Simulation summary

1. PdSrH₃ (Pm3̄m, no. 221): r²SCAN atomic volume 11.2 A^3/atom
2. AuLi₃O (Pm3̄m, no. 221): r²SCAN atomic volume 12.1 A^3/atom
3. CsNa2Sb (Fm-3m): GGA-PBE atomic volume 33.7 A^3/atom
4. LiBa2Bi2Sb (I4mm): r²SCAN+rVV10 atomic volume 33.5 A^3/atom
5. Al₂Y₂I (P6₃/mmc, no. 194): r²SCAN+rVV10 atomic volume 25.7 A^3/atom
6. BeZr (Cmcm, no. 63): r²SCAN atomic volume 16.2 A^3/atom
7. PtIrAcRa (P3m1, no. 156): GGA-PBEsol atomic volume 28.3 A^3/atom
8. NaAgRh2O4 (P2/m): r²SCAN atomic volume 11.4 A^3/atom
9. TiPbTeO₆ (P312, no. 149): r²SCAN atomic volume 14.1 A^3/atom
10. Zr₄AlN₅ (P3m1, no. 156): r²SCAN atomic volume 11.9 A^3/atom
11. SnKSb (P6₃mc, no. 186): HSE atomic volume 36.9 A^3/atom [measured: volume 35.89 Å³/atom (diffraction)]
12. Tb6MgO6Cl8 (P-4m2): r²SCAN+rVV10 atomic volume 18.1 A^3/atom
13. Sb₂SiO₅ (C2/c, no. 15): r²SCAN atomic volume 17.3 A^3/atom
14. Au₂Rb₄O (I4/mmm, no. 139): r²SCAN atomic volume 37.5 A^3/atom
15. SnAlLiTe₄ (I4̄, no. 82): r²SCAN+rVV10 atomic volume 33.0 A^3/atom
16. BiAsTeSe₂ (R3m, no. 160): rev-vdW-DF2 atomic volume 27.7 A^3/atom
17. Y3CdTe4 (Pm-3m): GGA-PBE atomic volume 29.9 A^3/atom
18. Tl₂YbCa₂H₂ (I4/mmm, no. 139): r²SCAN atomic volume 21.6 A^3/atom
19. TaTiTe₄ (P2/m, no. 10): r²SCAN+rVV10 atomic volume 27.4 A^3/atom
20. AuAlSe2 (R-3m): r²SCAN+rVV10 atomic volume 22.5 A^3/atom
21. Li2O2 (C2/c): r²SCAN atomic volume 8.6 A^3/atom [measured: Li2O2 (P63/mmc): volume 8.47 Å³/atom (diffraction)]
22. MoH (P4₂/mmc, no. 131): r²SCAN atomic volume 9.4 A^3/atom
23. HfSiTe (P4/nmm): r²SCAN atomic volume 22.9 A^3/atom [measured: volume 21.84 Å³/atom (diffraction)]
24. Si₁₂O₂₃ (P1, no. 1): r²SCAN atomic volume 14.7 A^3/atom